formula	symmetry	case	theory	remark	result	expt.
PbGeAs₂O₈	C2/m	-	r2SCAN meta-GGA	-	theoretical density 5.784 g/cm^3; mean nearest-neighbour distance 1.780 Å; lattice parameter a 8.016 Å; b 5.356 Å; length of lattice vector c 7.474 Å; lattice parameter β (conventional cell) 93.90 deg	-
HfTiNbGa	P4mm	-	r²SCAN+SOC	-	average DOS within approximately ±0.2 eV of the Fermi level 0.956 states/eV per atom; mean Fermi speed 3.606 10⁵ m/s	-
Na₂RbCsSeS	Pm	-	r2SCAN meta-GGA	-	relative energy vs. Imm2 ordering -0.851 meV/atom	-
orthorhombic plumbous chloride	-	sheared by +2.25% between the [010] and [100] axes	DFT-LDA	-	conduction-band effective mass 0.94 m_0	-
Ni₃Pt₂Co₂	R3m	-	EAM (force field)	-	bulk modulus 186 GPa	-
YGe₂	P6/mmm	-	optPBE-vdW	-	average DOS within approximately ±0.2 eV of the Fermi level 0.481 states/eV per atom; mean Fermi speed 6.637 10⁵ m/s	-
Cu₂SrSe₂	C2/c	-	HSE06 hybrid DFT	-	conduction-band effective mass 0.39 m_0	-
ZnCdMg₂O₄	P3m1	ε_biax = -1.2% in the (0001) plane	vdW-DF-cx	-	hole effective mass (harmonic mean over directions) 0.928 m_0; strain energy per atom 1.850 meV/atom; average in-plane stress (σxx + σyy)/2 (tensile > 0) -1.706 GPa	-
cubic trihafnium tetranitride	-	ε_biax = +3% in the (110) plane	DFT (PBEsol)	-	volume per atom 11.0 Å³/atom	unstrained Hf3N4 (I-43d): volume 10.75 Å³/atom (diffraction)
Mg8TiSi3O16	Pm	-	evGW0@r²SCAN	-	calculated electronic band gap 8.35 eV	-
Mo₆AlNb	P4/mmm	+4.5% biaxial (001) strain at constant perpendicular cell length	rVV10	-	average DOS within approximately ±0.2 eV of the Fermi level 1.011 states/eV per atom	-
CoSr₂PO₆	Fm3̄m	-	DFT-LDA	-	volume per atom 10.1 Å³/atom	-
PF3	Ama2	-	r²SCAN+D3(BJ)	-	median optical excitation energy 11.97 eV	-
GaTlZnSe₂Te₂	C2	-	DFT (PBEsol)	-	theoretical density 6.180 g/cm^3; mean nearest-neighbour distance 2.531 Å; lattice parameter a 8.265 Å; b 11.31 Å; length of lattice vector c 5.982 Å; lattice parameter β (conventional cell) 133.7 deg	-
Pb₄CdS₅	I4/mmm	-	vdW-DF3-opt1	-	hole effective mass (harmonic mean over directions) 0.233 m_0	-
MgWO4	I41/a	-	r2SCAN meta-GGA	without LO-TO splitting	highest Γ-point phonon frequency 901 1/cm	MgWO4 (P2/c): highest zone-centre phonon 917 cm⁻¹ (Raman spectroscopy)
AuS2Cl	C2221	-0.5% uniaxial strain along [100]	r²SCAN+D3(BJ)	-	volume per atom 24.2 Å³/atom	-
NbIr2Al3	P4/mmm	-	DFT (PBEsol)	-	formation energy -0.74 eV atom⁻¹	-
COTe	R3m	-	TASK	doubtful	conduction-band effective mass 1.73 m_0	-
Pt₃SeS₃Te₂	P3m1	P3m1 ordering, 0% unlike pairs	OFR2	-	calculated electronic band gap 0.00 eV	-
PuCaO₄	R3̄m	-	WC	-	largest atomic spin magnetic moment 2.202 Bohr magnetons	-
Bi₄In₂CuAu	P3m1	-	MS-B86bl	doubtful: it includes the strain energy of another functional's geometry	formation energy 0.03 eV atom⁻¹	-
Si2C3	C2/m	-1% uniaxial strain along [100]	PET-MAD-S 1.6+D3(BJ) (machine-learned potential)	-	strain energy per atom 1.301 meV/atom; uniaxial stress (+ tensile, − compressive) -4.365 GPa	-
TeAsI	P2₁/m	ε_biax = -1.2% in the (100) plane	GLLB-SC	-	hole effective mass (harmonic mean over directions) 0.738 m_0	-
Ga₂BeSiN₄	I4̄2m	-	DFT-LDA	-	calculated electronic band gap 3.46 eV	-
C₁₀H₁₂O₈	P1̄	pressurized to 1.5 GPa	r²SCAN+D3(BJ)	doubtful	hole effective mass (harmonic mean over directions) 4.639 m_0	-
GaAl₃O₄	C2	+2% biaxial (001) strain at constant perpendicular cell length	PET-OMat-S (machine-learned potential)	-	strain energy per atom 9.428 meV/atom; average in-plane stress (σxx + σyy)/2 (tensile > 0) 5.390 GPa	-
Ga₆N₃As₂Sb	Cm	-	optB88-vdW	doubtful: it includes the strain energy of another functional's geometry	formation energy -0.21 eV atom⁻¹	-
Pb₃CoSc₃Ge₂	P6̄2m	-	r2SCAN meta-GGA	doubtful: the cell is unstable against strain in DFT	elastic modulus C11 32.29 GPa; elastic modulus C12 153.9 GPa; elastic modulus C13 43.50 GPa; elastic modulus C33 121.0 GPa; elastic modulus C44 -1.29 GPa	-
VNb₂Si₂	P4/mbm	-	PET-OMat-S (machine-learned potential)	-	minimum optical phonon frequency ω_min at the Γ point (imaginary modes negative) 107.1 1/cm	-
WNb₁₁	Immm	-0.75% strain applied along the [010] axis	r2SCAN meta-GGA	-	volume per atom 17.8 Å³/atom	-
Pt5Co2Sn	I4/mmm	-	DFT (PBEsol)	-	bulk modulus 235 GPa	-